Compound & Symmetry & Case & Method & Volume per atom [Å³ per atom] & experiment \\
\hline
tetragonal Ca₂AuAg & P4/mmm, #123 & - & r²SCAN+SOC & 24 & - \\
orthorhombic Ti₆Mn₃Tl₂In & Cmmm, #65 & - & MACE-MPA-0 (machine-learned potential) & 17 & - \\
cubic WZn₇ & Fm3̄m, #225 & - & DFT (LDA) & 13 & - \\
tetragonal La₃Ni₂Au & P4/mmm, #123 & - & DFT-HSE06 & 24 & - \\
wurtzite zinc telluride & - & - & Stillinger-Weber (force field) & 28 & volume = 27.59 Å³/atom (diffraction) \\
cubic MnFe₇ & Fm3̄m, #225 & - & r²SCAN+rVV10 & 12 & - \\
A15 V3Ge & Pm-3n & +1.2% uniaxial strain along [110] & HISS & 13 & unstrained V3Ge (Pm-3n): volume = 13.48 Å³/atom (diffraction) \\
rhombohedral RbMgZnBO₃Br₂ & R3, #146 & - & DFT-HSE06 & 24 & - \\